First-principles data

Within GGA-PBEsol, NZr$_2$ (No. 141) is found to have a density of states N(E) averaged over approximately E$_F$ ± 0.2 eV of 0.409 states/eV per atom.
Ag2CuSbSe4 (I-4) was studied in r²SCAN, where its lowest Γ-point phonon frequency excluding acoustic modes (imaginary reported as negative) equals 17.37 cm⁻¹, its average lattice thermal conductivity at 300 K equals 0.501 W/(m·K), its κ$_L$ (⊥ c, 300 K) equals 0.513 W/(m·K), its c-axis κ$_{lat}$ at 300 K equals 0.476 W/(m·K) and its isotopically pure lattice thermal conductivity κ$_{pure}$ at 300 K, averaged over x, y and z equals 0.501 W/(m·K).
TiCoGe (P-62m) (+3.6% biaxial strain in the (0001) plane) was studied in BEEF-vdW (remark: doubtful), where its V/N equals 14.1 Å3/atom.
CHfNTa (No. 51) (with the lattice vectors of HfZrCN) was studied in OFR2, where its density of states N(E) averaged over approximately E$_F$ ± 0.2 eV equals 0.284 states/eV per atom.
TiSiC2 (P-4m2) (+2% uniaxial strain along [001], other dimensions held) was studied in GGA-PBEsol, where its theoretical E$_{gap}$ equals 0.15 eV.
Within AM05, AgLa (Pm-3m) (on the lattice of MgLa) is found to have a density of states N(E) averaged over approximately E$_F$ ± 0.2 eV of 1.186 states/eV per atom and a mean carrier speed at the Fermi energy of 4.020 10⁵ m/s.
Within HSE06, rock-salt sodium fluoride ((111)-plane biaxial strain: +3%) is found to have a theoretical E$_{gap}$ of 8.33 eV. When unstrained NaF (Fm-3m) is measured, the band gap is 11.5 eV (approximate value).
Within SCAN+rVV10, TlAlPAs (R3m) is found to have a CBM effective mass of 0.04 m_e.
Within rSCAN, AsIn$_4$P$_3$ (No. 156) is found to have a formation enthalpy of -0.37 eV per atom.
Se$_2$Te (No. 12) was studied in PET-MAD-S 1.6+D3(BJ) (machine-learned potential), where its V/N equals 27.6 Å3/atom.
Within HSE06, Hg$_2$SSe$_4$Zn$_3$ (No. 160) ((11$\bar{2}$0)-plane biaxial strain: +3.6%) is found to have a theoretical E$_{gap}$ of 0.49 eV.
CoMo (No. 123) ((001)-plane biaxial strain: +2%) was studied in GGA-PBEsol (remark: without LO-TO splitting), where its top zone-centre optical mode equals 228 cm⁻¹.
As$_6$Ga$_4$In$_3$Sb (No. 8) was studied in PET-OMat-S (machine-learned potential), where its K$_0$ equals 50 GPa.
Hf2GaBi3 (P-4m2) (at 3 GPa) was studied in rSCAN, where its density of states N(E) averaged over approximately E$_F$ ± 0.2 eV equals 0.412 states/eV per atom.
CdHg$_2$S$_3$ (No. 44) was studied in HISS, where its theoretical E$_{gap}$ equals 1.33 eV.
Within r²SCAN, B2NP (Pmc21) (remark: doubtful) is found to have a CBM effective mass of 0.28 m_e.
InLa$_2$Sr (No. 123) was studied in r²SCAN, where its V/N equals 36.6 Å3/atom.
Within r²SCAN, HfK$_2$Na$_2$Te$_4$ (No. 21) is found to have a CBM effective mass of 1.21 m_e.
BaSrCl4 (P4/mmm) (1 + 1 superlattice) was studied in GGA-PBEsol (remark: doubtful: two programs disagree under PBEsol), where its harmonic mean of the directional hole effective masses equals 1.074 m_e.
Al$_5$AsN$_2$P$_2$ (No. 160) (uniaxial [1$\bar{1}$00] strain of -2%) was studied in HSE06, where its theoretical E$_{gap}$ equals 0.00 eV.
WMoIrCo (Pmmm) (+1.2% biaxial strain in the (001) plane) was studied in HISS, where its lowest Γ-point phonon frequency excluding acoustic modes (imaginary reported as negative) equals 121.6 cm⁻¹.
Within r²SCAN, Ag2ZnSiS4 (Pc) (-3% uniaxial strain along [001]) (remark: without LO-TO splitting) is found to have a top zone-centre optical mode of 524 cm⁻¹.
AgAuSn$_2$ (No. 123) was studied in HSEsol (remark: without LO-TO splitting), where its top zone-centre optical mode equals 104 cm⁻¹.
Within HSE06, Sr2ZnGa3 (Cm) is found to have a theoretical E$_{gap}$ of 0.00 eV.
Lu3ScB8 (P6/mmm) was studied in HSE06, where its theoretical E$_{gap}$ equals 0.00 eV.
Within PET-OMat-S (machine-learned potential), TiSi3C4 (P3m1) is found to have a formation enthalpy of -0.16 eV per atom.
wurtzite ZnTe (P63mc) (+3.38% shear strain between [1-100] and [11-20]) was studied in PET-OMat-S (machine-learned potential), where its average lattice thermal conductivity at 300 K equals 12.18 W/(m·K), its κ$_L$ (⊥ c, 300 K) equals 12.15 W/(m·K), its c-axis κ$_{lat}$ at 300 K equals 12.22 W/(m·K) and its isotopically pure lattice thermal conductivity κ$_{pure}$ at 300 K, averaged over x, y and z equals 12.54 W/(m·K). As measured, unstrained ZnTe (F-43m) has a thermal conductivity of 18 W/(m K) (300 K) and a thermal conductivity of 13.21 W/(m K) (295 K, photopyroelectric diffusivity and effusivity). As measured, unstrained ZnTe (cubic, F-43m) has a thermal conductivity of 0.18 W/(cm K) (300 K).
Within r2SCAN0, GaN$_2$Sc (No. 10) is found to have a theoretical E$_g$ (direct) of 3.464 eV.
Within r²SCAN, MgN$_2$Ta (No. 166) is found to have a formation enthalpy of -1.27 eV per atom.
La2YRh3C6 (C2) was studied in SevenNet-l3i5 (machine-learned potential), where its K$_0$ equals 133 GPa.
LuPd (No. 63) (with the lattice vectors of YPd) was studied in r²SCAN, where its lowest Γ-point phonon frequency excluding acoustic modes (imaginary reported as negative) equals 79.26 cm⁻¹.
Within PET-MAD-S 1.6 (machine-learned potential), MgCd2O3 (P-3m1) is found to have an average lattice thermal conductivity at 300 K of 6.184 W/(m·K), a κ$_L$ (⊥ c, 300 K) of 6.286 W/(m·K), a c-axis κ$_{lat}$ at 300 K of 5.979 W/(m·K) and an isotopically pure lattice thermal conductivity κ$_{pure}$ at 300 K, averaged over x, y and z of 6.285 W/(m·K).